* α-USrO4: r2SCAN+D3(BJ)-ATM volume 13.6 Å³ per atom
* monoclinic Ge6S3SeTe2 (No. 6), neutral vacant tellurium site (site 2 of 2), 24-atom supercell: DFT-r2SCAN calculated widest gap near the Fermi level 0.280 eV, calculated gap between filled and empty levels 0.280 eV
* triclinic Co2CuAs2O8(001) slab (No. 2), 12.4 Å thick: r2SCAN+rVV10 surface energy 0.65 J/m²
* orthorhombic YLaO3(001) slab, 5.8 Å thick: DFT-r2SCAN ionization energy 5.40 eV
* tetragonal Sc2Sr2BaO6 (No. 139), bismuth substituting for strontium, 1 in every 6 substituted: DFT-HSE06 (remark: doubtful: it includes the strain energy of another functional's geometry) substitution energy 5.59 eV
* orthorhombic InBiSe3 (No. 62): DFT-HSE06 calculated band gap 1.90 eV; vs expt.: InBiSe3 (alloy, R-3m): band gap = 0.85 eV (film, optical)
* Sc4InAlN6 (P3m1), Hg substituting for In, 1 in 4: DD-RSH-CAM calculated gap between filled and empty levels 0.000 eV
* SrCuInS3 (P21/m), (001) surface, 8.1 Å film: TASK electron affinity 3.29 eV
* monoclinic RuTa5(100) slab (No. 12), 9.7 Å thick: SCAN+rVV10 density of states within about 0.2 eV of the Fermi level 0.929 states/eV per atom
* orthorhombic Ga2Cu2InMg7 (No. 23), closely spaced impurity pair: r2SCAN+rVV10 density of states within about 0.4 eV of the Fermi level 0.346 states/eV per atom
* La2Pd3IrSn4 (P-4m2), neutral Sn vacancy (site 1 of 3), 30-atom cell, from the pure elements: N12 (remark: doubtful: it includes the strain energy of another functional's geometry) formation energy 2.15 eV
* RuIr3Co (C2/m), (100) surface, 9.7 Å film: DFT-PBEsol work function 5.11 eV
* monoclinic Ga2In4As3Sb3 (No. 6), neutral antimony antisite on the arsenic site (site 3 of 3), 24-atom supercell: DFT (LDA) density of states within about 0.4 eV of the Fermi level 0.079 states/eV per atom
* AgSbSe3 (C2/m): PET-OMat-S (machine-learned potential) formation energy -0.13 eV per atom
* Si4C3Ge (Amm2), P substituting for Ge, 1 in 4: DFT-r2SCAN substitution energy -1.73 eV
* trigonal AlB3P2As2(11-20) slab (No. 156), 8.4 Å thick: DFT-r2SCAN mean distance to the nearest neighbour 2.020 Å, distance between the film's outermost nuclei 8.188 Å, shortest distance between two atoms 1.848 Å
* tetragonal InCu2O4 (No. 88): PBEsol+DMFT largest lasting moment of a d shell in the paramagnet 0.323 μB, largest instantaneous moment of a d shell 0.862 μB
* rhombohedral AlCdSbSe (No. 160): r2SCAN+D4 electron effective mass 0.13 electron masses
* triclinic GaV8C4 (No. 2), neutral vacant carbon site (site 2 of 2), 26-atom supercell: DFT-PBEsol density of states within about 0.4 eV of the Fermi level 0.801 states/eV per atom
* hexagonal Al3AgY3Ge2(10-10) slab (No. 189), 18.1 Å thick: DFT-HSE06 work function 2.83 eV
* monoclinic ZnLiNaSe2(010) slab (No. 12), 6.1 Å thick: SevenNet-0 (machine-learned potential) surface energy 0.41 J/m²
* orthorhombic Hg2Cd2MgS5 (No. 44): DFT-PBEsol lowest optical phonon at the zone centre (negative if imaginary) 24.22 cm⁻¹
* monoclinic ordered NbAs0.25P0.75 (No. 6), neutral vacant niobium site (site 6 of 8), supercell size: 32 atoms, reference: pure elements: DFT-PBEsol formation energy 4.48 eV
* monoclinic Sn5Pd2Mg4 (No. 10), antimony substituting for tin (site 2 of 3), 1 in every 15 substituted: DFT-PBEsol (remark: doubtful: the cells may differ in a second way, such as a distortion that only some of them made, so their differences needn't come from the stated change) density of states within about 0.4 eV of the Fermi level 0.411 states/eV per atom
* IrTaTi2, film with its surfaces parallel to the (110) planes, ≈9 Å thick, Ir → Co substitution at the outermost Ir sites: DFT-PBEsol work function 4.17 eV
* Sc4TiAs5 (I4/m), neutral As vacancy (next to 5 Sc and 1 Ti), 40-atom cell, from the pure elements: r2SCAN+rVV10 formation energy 3.51 eV
* WMo2O8, neutral Mo vacancy in a sheet, 33-atom cell: optPBE-vdW (remark: doubtful: a missing or small moment may come from starting with too little spin, or none) density of states within about 0.4 eV of the Fermi level 0.450 states/eV per atom
* rhombohedral BiLaCa2O6 (No. 148): WC (remark: doubtful: it includes the strain energy of another functional's geometry) formation energy -2.43 eV per atom
* monoclinic SnGa2Y4Ge3 (No. 8): MACE-MPA-0 (machine-learned potential) shear modulus (Hill average) 33.51 GPa, Young's modulus (Hill average) 86.50 GPa, highest zone-centre vibration of the computed cell 196.8 cm⁻¹, energy of mixing from Y2GaGe2 and Y2GaSn2 in the Immm structure 14.65 meV/atom, Poisson's ratio (Hill average) 0.291, longitudinal speed of sound in a polycrystal 4.345 km/s
* orthorhombic InZr5 (No. 65): vdW-DF (remark: doubtful: it includes the strain energy of another functional's geometry) formation energy -0.09 eV per atom
* monoclinic PdLa4PSeS (No. 10): HISS calculated band gap 0.00 eV
* trigonal NbTiCAs (No. 164): DFT-r2SCAN formation energy -0.94 eV per atom